Computed values

InCu3O2 (R-3m) by MACE-MPA-0 (machine-learned potential) → average volume per atom 16.0 Å³ per atom
low cristobalite (SiO2) by PBEsol → average volume per atom 14.9 Å³ per atom; vs experiment: volume = 14.27 Å³/atom (diffraction)